## ordered PbS<sub>0.5</sub>Te<sub>0.5</sub> (No. 123)
DFT (PBEsol) results
volume: 30 Å³/atom

## Mn<sub>4</sub>Cu<sub>3</sub>Al (No. 71), 3 GPa
DFT (r2SCAN) results
lattice constant a: 3.961 Å
lattice constant b: 4.016 Å
lattice constant c: 11.22 Å
density: 8.135 g/cm³
mean distance to the nearest neighbour: 2.340 Å
shortest distance from Mn to its first shell of neighbours: 2.278 Å

## In2O3 (Pbcn), +3.6% shear strain between [001] and [010]
DFT-LDA results
energy relative to the unstrained cell: 2.887 meV/atom
shear stress: 2.105 GPa

## Pt3Al (Pm-3m), +2% biaxial strain in the (111) plane
AM05 results
density of states within about 0.2 eV of the Fermi level: 0.698 states/eV per atom
mean Fermi velocity: 3.820 10⁵ m/s

## Al<sub>6</sub>GaP<sub>4</sub>As<sub>3</sub> (No. 160), (0001) biaxial strain, ε = +0.8%
DFT (r2SCAN) results
mean electron effective mass: 0.34 m_e

## PtNiPb<sub>2</sub>O<sub>6</sub> (No. 146)
hybrid DFT (HSE06) results
remark: doubtful
calculated band gap: 0.6 eV

## V2Fe2Co3 (R3m)
SevenNet-0 (machine-learned potential) results
shear modulus (Hill average): 47.27 GPa
Young's modulus (Hill average): 132.2 GPa
elastic constant C11: 322.3 GPa
elastic constant C12: 207.3 GPa
elastic constant C13: 124.8 GPa
elastic constant C33: 381.7 GPa

## CaLiSb<sub>2</sub> (No. 139)
hybrid DFT (HSE06) results
density of states within about 0.2 eV of the Fermi level: 0.407 states/eV per atom

## Nb<sub>6</sub>Cr<sub>5</sub>Ni (No. 71), at the lattice parameters of Nb<sub>6</sub>Mo<sub>5</sub>Ni
DFT (PBEsol) results
bulk modulus: 134 GPa

## CoNiAgSb<sub>4</sub> (No. 12), (010) biaxial strain, ε = +1%
DFT (PBEsol) results
density of states within about 0.4 eV of the Fermi level: 0.544 states/eV per atom
energy relative to the unstrained cell: 1.208 meV/atom
mean in-plane stress, positive in tension: 0.954 GPa

## SrPbSSe (No. 160)
DFT (PBEsol) results
formation energy: -1.3 eV/atom

## WMo<sub>2</sub>Ni<sub>2</sub> (No. 107), -0.8% uniaxial deformation along [001]
r2SCAN+rVV10 results
density of states within about 0.2 eV of the Fermi level: 0.313 states/eV per atom

## Ti2OF5 (Imm2)
SevenNet-l3i5 (machine-learned potential) results
formation energy: -3.4 eV/atom

## Pd<sub>2</sub>Ir<sub>3</sub>Ni<sub>2</sub> (No. 160)
SevenNet-0 (machine-learned potential) results
bulk modulus: 245 GPa

## gamma′-tetracobalt nitride, (001) biaxial strain, ε = +2.25%
SevenNet-l3i5 (machine-learned potential) results
volume: 11 Å³/atom

## HfTi2Pt4Sb4 (Ama2)
PBEsol+DMFT results
calculated band gap: 0.8 eV

## Ti<sub>4</sub>Mn<sub>2</sub>Rh<sub>4</sub>Au<sub>2</sub>Al<sub>3</sub>Ga (No. 42), +1.5% uniaxial deformation along [010]
PET-OMAD-S (machine-learned potential) results
energy relative to the unstrained cell: 1.828 meV/atom
uniaxial stress, positive in tension: 2.894 GPa

## PbGe<sub>2</sub>SSe<sub>2</sub> (No. 44)
DFT (r2SCAN) results
calculated smallest direct gap: 0.503 eV

## BaCr<sub>2</sub>GaO<sub>8</sub> (No. 147), ferromagnetic order
TM results
density of states within about 0.4 eV of the Fermi level: 0.432 states/eV per atom
spin polarisation near the Fermi level: 92.49 %
largest spin moment on one atom: 0.482 μB

## LaAgSeSO<sub>8</sub> (No. 156), (0001) biaxial strain, ε = -1.2%
DFT (PBEsol) results
volume: 15 Å³/atom

## LiPrS<sub>2</sub> (No. 166)
PBEsol+SOC results
net magnetic moment: 0.5 μB/atom

## HfSeS (No. 164)
HSE06+D3(BJ) results
calculated band gap: 1.0 eV

## Sb<sub>2</sub>Se<sub>2</sub>Te (No. 166), 1 GPa
r2SCAN+D3(BJ) results
volume: 28 Å³/atom
lab value: Sb2Se2Te (R3m) at ambient pressure: volume = 28.79 Å³/atom (diffraction)

## MnCu<sub>4</sub>Al<sub>5</sub> (No. 123)
GAM results
net magnetic moment: 0.2 μB/atom